Computed values

Calculations on TiAg6Al (Pmm2) with EAM (force field) yield a cell volume per atom of 17.2 Å3/atom.
With CHGNet 0.3.0 (machine-learned potential), we obtain for Cu2FeAlO4 (P-3m1) a cell volume per atom of 10.8 Å3/atom.
Calculations on CeFeGe2 (Cmcm) with MS0 yield a cell volume per atom of 17.6 Å3/atom.
Calculations on YAu5Al2 (I4/mmm, no. 139) with r2SCAN yield a cell volume per atom of 18.0 Å3/atom.
With r2SCAN, we obtain for CoFe3PdNi3 (Imm2) a cell volume per atom of 11.7 Å3/atom.
With LAK, we obtain for ordered Cd2Sn0.5Si0.5O4 (P2/m, no. 10) (under 1.5 GPa pressure) a cell volume per atom of 12.1 Å3/atom.
With LDA, we obtain for O (I4/mmm) (at 4 GPa, started as I4/mmm) a cell volume per atom of 8.8 Å3/atom.
When Mn2P (P-62m) is measured, the volume is 12.26 Å³/atom (diffraction). Calculations on Mn2P (I4/mcm, no. 140) with r2SCAN yield a cell volume per atom of 10.6 Å3/atom.
Calculations on Hf2Ni6B (Fm-3m) with PBEsol yield a cell volume per atom of 11.9 Å3/atom.
With vdW-DF2, we obtain for TiMo3SSe7 (Pm, no. 6) a cell volume per atom of 23.3 Å3/atom.
With HSE06, we obtain for NaGdSe2 (R-3m, no. 166) a cell volume per atom of 26.2 Å3/atom.
As measured, C10H9NO2 (P21) at ambient pressure has a volume of 9.85 Å³/atom (294 K, diffraction). Calculations on C10H9NO2 (P21) (at 4 GPa) with rVV10 yield a cell volume per atom of 8.0 Å3/atom.
With SG4, we obtain for LaAg2Pb2 (I4/mmm) a cell volume per atom of 25.5 Å3/atom.
With PET-OMat-S (machine-learned potential), we obtain for Sc2CrPt9 (P4/mmm, no. 123) a cell volume per atom of 15.7 Å3/atom.
With LDA, we obtain for UCo4Pb (F-43m, no. 216) a cell volume per atom of 13.4 Å3/atom.
With HSE06+D3, we obtain for AlBrI2 (P-1, no. 2) (under 2 GPa pressure) a cell volume per atom of 34.4 Å3/atom.
With MACE-MPA-0 (machine-learned potential), we obtain for MgAlGaHfO6 (R3, no. 146) a cell volume per atom of 10.4 Å3/atom.
Calculations on Ta3V3In2 (I4mm, no. 107) with MACE-MPA-0 (machine-learned potential) yield a cell volume per atom of 17.4 Å3/atom.
Calculations on HfNb2Si2C5 (R3m) (-3% biaxial strain in the (0001) plane) with PET-OMAD-S (machine-learned potential) yield a cell volume per atom of 12.4 Å3/atom.
Calculations on Au2AlBSe4 (I-4, no. 82) with HSE06 yield a cell volume per atom of 21.4 Å3/atom.
With PET-MAD-S 1.6 (machine-learned potential), we obtain for SeO2Br2 (P4/mmm) a cell volume per atom of 21.7 Å3/atom.
With r2SCAN+rVV10, we obtain for NiMn2NbO6 (P1, no. 1) a cell volume per atom of 10.7 Å3/atom.
In the lab, C18H4Cl4N4S4 (P-1) at ambient pressure shows a volume of 13.47 Å³/atom (93 K, diffraction). Calculations on C18H4Cl4N4S4 (P-1, no. 2) (under 0.5 GPa pressure) with HSE06+D3 yield a cell volume per atom of 13.6 Å3/atom.
Calculations on BaO (P63mc) with SG4 yield a cell volume per atom of 23.7 Å3/atom.
With HSE06, we obtain for Cs4KCuO2Te (P4/mmm, no. 123) a cell volume per atom of 36.6 Å3/atom.
With r2SCAN, we obtain for V2CTe (P63/mmc, no. 194) a cell volume per atom of 13.8 Å3/atom.
With r2SCAN+SOC, we obtain for PdCuGa2 (P4/mmm, no. 123) a cell volume per atom of 14.0 Å3/atom.
With r2SCAN, we obtain for TiCo4Al3 (I4/mmm, no. 139) (under 9 GPa pressure) a cell volume per atom of 11.2 Å3/atom.
Calculations on Ga7P5Sb2 (R3m, no. 160) with optB88-vdW yield a cell volume per atom of 23.6 Å3/atom.
Experimentally, PbS (Fm-3m) has a volume of 25.98 Å³/atom (200 K, diffraction). With LDA, we obtain for PbS (Cmcm) a cell volume per atom of 24.2 Å3/atom.
Experiment gives unstrained Bi (R-3m) a volume of 34.99 Å³/atom (4 K, diffraction). With PBEsol, we obtain for Bi-IV (Cmce) (-3% uniaxial strain along [010]) a cell volume per atom of 30.6 Å3/atom.
In the lab, CaZrO3 (Pnma) shows a volume of 12.87 Å³/atom (diffraction). Calculations on orthorhombic CaZrO3 (Pnma) with HSE06 yield a cell volume per atom of 12.9 Å3/atom.